{"compound": "gaseous tetrakis(diethylamido)hafnium (Hf(NEt2)4)", "system": "C atom (bonded to 3 H and C; one of 8 alike), isolated molecular species", "method": "HSE06 ΔSCF on r2SCAN+rVV10 geometries", "remark": "its lab check passed, but lacked some of these elements", "C 1s XPS binding energy on the vacuum scale with single-line experimental calibration [eV]": 289.99, "C 1s BE shift from C with 4 bonded H neighbors in CH4 vapor [eV]": -0.85}
{"compound": "HF/m-HfO2(-111) at a coverage of 3.1 HF per nm², starting from the clean surface", "system": "removal of one surface atom as H2O(g), cell area 1.31 nm²", "method": "RPBE//r2SCAN+rVV10", "remark": "not checked against measurements; a rebuilt layer, which a real surface needn't reach; an upper bound", "energy of removal at the most favourable site found, using surface ligands where any are needed [eV]": 0.83}
{"compound": "amorphous GeS2", "system": "reaction S-S + HF → S-F + H-S of one molecule with one S-S bond, at one 2.05 Å bond picked as typical, with the attacked S bonded to 1 S and 1 Ge, and the leaving S to 2 S at an angle of 107° to the bond", "method": "r2SCAN on r2SCAN+rVV10 geometries", "remark": "barely checked against measurements; a learned potential made the glass; other bonds change too; probably about 0.2 eV too low, to judge by coupled cluster on molecules; the highest of 2 saddles; a higher saddle may lie on the way", "ΔE‡ (relative to the separated gas molecule and glass) [eV]": 2.44, "transition-state energy above the molecule's lowest state beside the bond [eV]": 2.66}
{"compound": "dissociative ionization of gas-phase ReO2 by electron impact to give ReO⁺ + O + 2e⁻", "method": "B2GP-PLYP-D3(BJ)//ωB97X-D3(BJ)", "remark": "not checked against measurements; a ground state's spin is unsure", "thermochemical threshold Eth(0 K) [eV]": 15.66}
{"compound": "otherwise H-covered 4H-SiC(000-1) with bilayer steps", "system": "band of the Si-H stretch of SiH3 bonded to Si (the higher in wavenumber of 2 such; one mode per cell) at the reacting site after the step SiH4(g) → SiH3* + H* (at an atom of a step's edge and the lower terrace's nearest (bare Si and bare C); with very narrow terraces), 2.6 nm² cell", "method": "r2SCAN+rVV10", "remark": "the product may have lower forms", "band position (harmonic approximation) [cm-1]": 2196, "ν_anh (Morse estimate) [cm-1]": 2119, "harmonic frequency with H replaced by D [cm-1]": 1577}
{"compound": "rutile SnO2(110) pre-fluorinated to 4.7 terminal and 4.7 bridging F per nm², with 3.1 HF per nm² subsequently adsorbed", "system": "reaction HF(g) → HF(surface, split or whole), cell area 1.29 nm²", "method": "r2SCAN+rVV10", "remark": "not checked against measurements; a rebuilt layer, which a real surface needn't reach; sensitive to the slab's thickness", "average reaction energy from zero to this coverage [eV]": -0.57, "mean reaction energy between 1.6 nm⁻² and this coverage [eV]": -0.65}
{"compound": "ScZn12", "space_group": "I4/mmm", "observed": "volume 15.36 Å³/atom (diffraction)", "method": "rev-vdW-DF2", "average volume per atom [Å^3/atom]": 15.1}
{"compound": "a-SiO2 with a surface OH coverage of 4.1 per nm²", "system": "reaction O-H* + Mo(NMe2)4 → O-Mo(NMe2)3* + HNMe2 (Mo(NMe2)4 = tetrakis(dimethylamido)molybdenum) at a full inhibitor layer of (dimethylamino)trimethylsilane (bound by SiMe3(NMe2) + H* → SiC3H9* + C2H7N; 2.8 per nm²), supercell area of 1.45 nm²", "method": "HSE06-D3(BJ)//r2SCAN+rVV10", "remark": "not checked against measurements; one patch of a glass that a learned potential made; the slab has a lower form", "reaction energy from the separated reactants to the adsorbed products [eV]": 1.37, "overall reaction energy, separated reactants to separated products [eV]": 0.76}
{"compound": "gas-phase reaction YH3 → YH2 + H", "method": "PBE0-D3(BJ)", "Y-L bond length in the reactant (L = leaving ligand, bound through H) [Å]": 1.977, "summed Wiberg-Mayer bond order to the departing ligand": 0.82, "inverse compliance constant of the breaking bond [N/m]": 123, "sum of Bader atomic charges over the leaving ligand in the reactant [e]": -0.67, "electronic bond dissociation energy without fragment relaxation [kJ mol⁻¹]": 293}
{"compound": "gas-phase negative ion formation via e⁻ + SbFCl2 → SbFCl⁻ + Cl", "method": "CCSD(T)//ωB97X-D3(BJ)", "remark": "not checked against measurements; a ground state's spin is unsure", "thermochemical threshold Eth(0 K) [eV]": 1.83}
{"compound": "water-induced Si–O bond rupture in the HSQ model compound SiH(OH)2–OSiH3 in aqueous media", "system": "3 additional explicit water molecules, pure water, associative mechanism", "method": "ωB97M-V/C-PCM//B3LYP-D4", "remark": "this method missed its lab check; in ωB97M-V/SMD it lies below a neighboring minimum, so is no barrier from that side", "Gibbs energy change at 25 °C on going from the separated reactants to transition state 1 (Si-O formation accompanied by 2 H transfers) [kJ mol⁻¹]": 88.2, "relative Gibbs energy of TS2 (Si-O cleavage and H transfer, 25 °C, separated reactants = 0) [kJ mol⁻¹]": 79.3}
{"compound": "clean Si(100) surface with the p(2×2) buckled-dimer reconstruction", "system": "one impact of a neutral 5 eV H atom, 0° off-normal, 0 K slab, initial line of flight 1.79 Å from Si in the top layer and 0.84 Å from Si at z = 1.4 Å, depth z positive into the slab from the outermost host atom", "method": "r2SCAN molecular dynamics", "remark": "one trajectory, not a mean", "projectile dNN (t = 11.8 fs) [Å]": 1.31, "projectile dNN (t = 13.8 fs) [Å]": 1.74, "projectile dNN (t = 29.5 fs) [Å]": 1.02, "projectile dNN (t = 31.3 fs) [Å]": 1.37, "projectile dNN (t = 54 fs) [Å]": 1.48, "projectile dNN (t = 78 fs) [Å]": 1.85}
{"compound": "hydrogenated amorphous SiCN with 39 atomic percent hydrogen (simulated as Si36N22C28H54)", "system": "reaction Si-CH3 + H2S → Si-SH + CH4 of one molecule with one Si-CH3 bond, at a single typical bond 1.85 Å long, where the attacked Si has 1 Si–H, 2 Si–N and 1 Si–C bonds and the leaving C has 3 C–H and 1 C–Si bonds, the reacting one at 110°, 111° and 111° to the others", "method": "PBE0-D3(BJ) on r2SCAN+rVV10 geometries", "remark": "the glass is a bond-switching model", "computed gamma-point energy gap of the simulation cell before exposure to the molecule [eV]": 5.49, "computed band gap Eg of the simulation cell (Γ point, pre-reactive complex) [eV]": 5.55, "computed supercell bandgap at the Γ point in the transition state [eV]": 4.98, "computed supercell band gap at Γ in the product state [eV]": 5.53}
{"compound": "the gas-phase dissociative electron attachment e⁻ + InCl2(NiPr2) → InCl(NiPr2) + Cl⁻", "method": "ωB97M-V//ωB97X-D3(BJ)", "remark": "not checked against measurements", "thermochemical threshold Eth(0 K) [eV]": 0.27}
{"compound": "amorphous In-Ga-Zn oxide (In:Ga:Zn = 1:3:2)", "system": "O atom (bonded to 2 In and 1 Ga; 2.46 Å from the defect) at interstitial H (charge +1; as a hydroxyl; nearest metals Zn at 2.4 Å, Zn at 2.5 Å, In at 2.6 Å, Ga at 2.6 Å and In at 2.7 Å)", "method": "HSE06 on r2SCAN geometries", "remark": "such values missed their lab check; a learned potential made the glass; the sign means little, as η is near 1", "¹⁷O QCC (C_Q) [MHz]": 5.30}
{"compound": "the reaction SiH4* → SiH3* + H* on Co/Si-terminated CoSi(100)", "method": "rev-vdW-DF2", "remark": "the saddle has no imaginary mode on a rigid slab; it probably has a faster way to split; the saddle is mainly another motion than the bond's breaking", "length of the breaking Si-H bond in the transition state [Å]": 1.93, "net Bader charge of the adsorbate at the transition state [e]": -0.07, "ZPE correction to Ea,fwd [eV]": -0.03}